[r²SCAN] monoclinic CoAs2 (cobalt arsenide) in No. 14: volume per atom = 15.3 Å^3/atom [observed: volume 15.42 Å³/atom (diffraction)]
[LDA] Ag4I3Cl in Pm-3m: volume per atom = 24.4 Å^3/atom
[LDA] monoclinic AlTlBiAsTe4 in No. 10: volume per atom = 28.8 Å^3/atom
[PET-OMAD-S+D3(BJ) (machine-learned potential)] alpha-AgGaO2: volume per atom = 11.7 Å^3/atom [observed: AgGaO2 (Pna21): volume 13.59 Å³/atom (293 K, diffraction)]
[LDA] cubic ordered Sr0.5Ba0.5 in No. 221: volume per atom = 51.4 Å^3/atom
[PET-OMAD-S (machine-learned potential)] cubic LiLaRhSb (lithium lanthanum rhodium antimonide) in No. 216: volume per atom = 19.6 Å^3/atom
[LDA] half-Heusler YPdSb in F-43m, -1.2% biaxial strain in the (001) plane: volume per atom = 22.3 Å^3/atom
[SevenNet-l3i5 (machine-learned potential)] cubic PtSi2 (platinum silicide) in No. 225: volume per atom = 16.2 Å^3/atom